Calculated properties

1. TlSe-type TlInSe2, based on the r²SCAN-rVV10 crystal structure: r²SCANh calculated bandgap 1.36 eV; vs experimental value: band gap = 1.18 eV (300 K, optical absorption edge)